{"compound": "ordered CuGa0.5Al0.5O2 (10-10) surface", "space_group": "P-3m1, #164", "system": "5.0 Å film", "method": "LDA", "ionization energy [eV]": 5.3}
{"compound": "BiNbC2", "space_group": "R3m, #160", "system": "2D sheet, 2 layers", "method": "PBE+D3(BJ)", "remark": "doubtful", "vacuum work function [eV]": 5.7}
{"compound": "Mo2ZrTi2N5", "space_group": "C2/m, #12", "method": "PET-OMAD-S (machine-learned potential)", "formation energy per atom [eV atom⁻¹]": -1.3}
{"compound": "ordered AlTe0.5Se0.375S0.125", "system": "2D sheet", "method": "optB86b-vdW", "remark": "doubtful: it includes the strain energy of another functional's geometry", "mixing energy relative to isostructural Al2TeSe and Al2TeS sheets [meV per atom]": -0.633}
{"compound": "ordered Ga0.2Al0.8As0.8Sb0.2", "space_group": "Cm, #8", "method": "GGA-PBE", "cell parameter a [angstrom]": 7.149, "b-axis length [angstrom]": 4.129, "lattice parameter c [angstrom]": 17.03}
{"compound": "CoNi3B2", "space_group": "Fmm2, #42", "system": "substitutional Cu impurity at the Ni site (Cu_Ni) (next to 4 B, 3 Co and 8 Ni), 16.7% Cu", "method": "GGA-PBEsol", "cell parameter a [angstrom]": 4.214, "b-axis length [angstrom]": 6.975, "lattice parameter c [angstrom]": 6.967, "mean dopant-site bond length (CN = 15) [angstrom]": 2.461, "volumetric strain based on volume per atom [%]": 1.051}
{"compound": "ordered MoS0.5SeTe0.5", "space_group": "P3m1, #156", "system": "neutral Mo vacancy (V_Mo) (next to 3 Se and 3 Te), under +1.6% of biaxial strain in the (0001) plane, 24-atom cell", "method": "PBE+D3(BJ)", "remark": "doubtful: the moment doesn't fit the electron count, so bands are partly filled on this k-mesh", "net spin magnetic moment per cell [μB]": 0.750, "largest local spin magnetic moment μ_spin [μB]": 0.078}
{"compound": "CrO3", "space_group": "Ama2", "method": "r2SCAN+rVV10", "average volume per atom [Å³ per atom]": 14, "lab value": "volume 14.71 Å³/atom (diffraction)"}
{"compound": "Co2Pd", "space_group": "P-3m1, #164", "method": "LDA", "total magnetic moment per atom [μB per atom]": 1.2}
{"compound": "ordered NiGe0.5Si0.5", "space_group": "Pmc21, #26", "method": "PET-OMat-S (machine-learned potential)", "remark": "without LO-TO splitting", "maximum zone-center phonon frequency (no LO-TO splitting) [cm⁻¹]": 363}
{"compound": "SnSi2O6", "space_group": "C2/c, #15", "method": "MACE-MPA-0 (machine-learned potential)", "formation energy per atom [eV atom⁻¹]": -2.5}
{"compound": "MgAl2 (010) surface", "space_group": "Cmmm, #65", "system": "18.9 Å film", "method": "r²SCAN", "remark": "doubtful: it includes the strain energy of another functional's geometry", "specific surface energy [J/m2]": 0.9}